Computed values

GeZrO4 [P-4m2]
functional: DFT-LDA
remark: doubtful: it includes the strain energy of another functional's geometry
ΔEf: -2.66 eV atom⁻¹

KBiTi2Se6 [P4/mmm], in the KBiHf2Se6 lattice
functional: GGA-PBE
average nearest-neighbour interatomic distance: 2.778 Å
average distance from the Ti site to its 6 nearest neighbors: 2.634 Å

BTaSi2 [R3m], at 8 GPa
functional: GGA-PBE
a-axis lattice constant: 3.085 Å
c-axis lattice parameter: 19.31 Å
theoretical density: 7.758 g/cc
average nearest-neighbour interatomic distance: 2.266 Å
average distance from the Ta site to its 3 nearest neighbors: 2.289 Å

CoRu2O4 [Fd-3m]
functional: PET-OMat-S (machine-learned potential)
shear modulus (VRH average): 10.76 GPa
aggregate Young's modulus Y (VRH): 31.61 GPa
elastic modulus C11: 185.5 GPa
elastic modulus C12: 161.2 GPa
elastic modulus C44: 9.91 GPa
VRH Poisson's ratio: 0.469

TaN [P6_3mc]
functional: GGA-PBEsol
average volume per atom: 12.7 Å³/atom
experiment: TaN (P6/mmm): volume 11.28 Å³/atom (diffraction)

In3Ga2Al3P8 [Cm], +1.5% biaxial strain in the (001) plane
functional: PBE0@PBE
calculated bandgap energy: 2.76 eV

Al2CTe [R3m], sheared by +4.5% between the [1-100] and [0001] axes
functional: r2SCAN meta-GGA
elastic strain energy: 3.220 meV per atom
τ_shear: 1.155 GPa

RbNiFeF6 [C2/c]
functional: r2SCAN meta-GGA
magnetic moment: 0.00 μB per atom

InGaTeSe [Ima2]
functional: r2SCAN meta-GGA
average volume per atom: 28.6 Å³/atom

NaLaSn2O6 [Fm-3m]
functional: MACE-MPA-0+D3(BJ) (machine-learned potential)
remark: without LO-TO splitting
highest-frequency Γ mode without LO–TO splitting: 838 1/cm

Sb2SeTe2, 2D slab
functional: PBE+D3
remark: doubtful
E_vac − E_CBM: 4.71 eV

B2 NiAl
functional: r2SCAN meta-GGA
N(E) within ~0.2 eV of EF: 0.381 states/eV per atom

Ga2AlAs3 [P3m1], biaxial ε∥ = +2.4%, (0001) plane
functional: GGA-PBEsol
average volume per atom: 23.6 Å³/atom

Ni2P [Pnma]
functional: vdW-DF-C09
N(E) within ~0.4 eV of EF: 0.605 states/eV per atom

β-quartz SiO2
functional: AM05
calculated minimum vertical band gap: 5.825 eV
experiment: SiO2 (P42/mnm): optical gap 8.75 eV (single crystal, 290 K, optical absorption threshold)

Ag6TeSe5 [P3m1], -0.75% uniaxial strain along [0001]
functional: PET-OMat-S (machine-learned potential)
elastic strain energy: 0.328 meV per atom
stress along the uniaxial loading direction (positive for tension): -0.509 GPa

GeC [Cm], +2.4% [010] uniaxial strain
functional: GGA-PBE
average volume per atom: 13.0 Å³/atom

TiMoS3 [P2_1/m]
functional: GFN1-xTB (tight binding)
remark: doubtful: it relaxed to a cell whose proportions differ from the given one's by over 8%
calculated bandgap energy: 0.00 eV

NaVPO5 [C2/c], FM
functional: r²SCAN+rVV10
magnetic moment: 0.12 μB per atom

Mo2SSe3, sheet, -1% uniaxial strain in its plane, at right angles to a shortest lattice vector
functional: PBE+rVV10L
remark: doubtful
VBM depth below vacuum: 5.29 eV

LiCl [P6_3mc]
functional: HSE06 hybrid DFT
calculated minimum vertical band gap: 7.194 eV
experiment: LiCl (rock-salt, Fm-3m): band gap 9.5 eV (approximate)

fluorite CdF2
functional: GGA-PBE
softest optical mode frequency at q = 0 (negative if unstable): 196.3 1/cm
one-third of the trace of the high-frequency dielectric tensor: 2.850
zero-frequency electronic refractive index (directional average): 1.688
Δn (ne − no): 0.000
experiment: electronic permittivity 2.4 (fluorite, 80 K), refractive index 1.56 (at 589 nm, 298 K)

KAuO2 [Cmcm], on the lattice of KCuO2
functional: GGA-PBEsol
εs: 5.3

SiC [P3m1], pressurized to 0.5 GPa
functional: GFN1-xTB (tight binding)
remark: doubtful: it relaxed to a cell whose proportions differ from the given one's by over 8%
average volume per atom: 11.8 Å³/atom
experiment: SiC (R3m) at ambient pressure: volume 10.33 Å³/atom (diffraction)

Sr2InTaO6 [C2/m]
functional: DFT-LDA
average volume per atom: 13.0 Å³/atom
experiment: volume 13.61 Å³/atom (diffraction)

NaLaTi2O6 [Fm-3m]
functional: HSE06 hybrid DFT
calculated bandgap energy: 3.22 eV

Nb3Zn [Pmm2]
functional: GGA-PBE
N(E) within ~0.2 eV of EF: 1.030 states/eV per atom
Fermi velocity averaged over the Fermi surface: 2.932 10⁵ m/s

TaGe2 [I4/mmm]
functional: LDA (VWN)
N(E) within ~0.2 eV of EF: 0.276 states/eV per atom
Fermi velocity averaged over the Fermi surface: 7.801 10⁵ m/s

CuAu-I-type PtMn, sheared by +4.5% between the [100] and [001] axes
functional: GGA-PBEsol
calculated bandgap energy: 0.00 eV
experiment: unstrained PtMn (P4/mmm): band gap 0 eV (metallic, no gap)

RuNbO4 [Cmmm]
functional: PET-OMat-S (machine-learned potential)
highest zone-center phonon frequency of the computed cell: 643.3 1/cm

Cu2PtNiAl4 [P4/mmm]
functional: GGA-PBEsol
theoretical density: 7.834 g/cc
average nearest-neighbour interatomic distance: 2.546 Å
a-axis lattice constant: 2.954 Å
c-axis lattice parameter: 11.87 Å
average distance from the Cu site to its 8 nearest neighbors: 2.562 Å

Ba2OCl2 [Cmmm]
functional: r2SCAN meta-GGA
CBM effective mass: 0.61 mₑ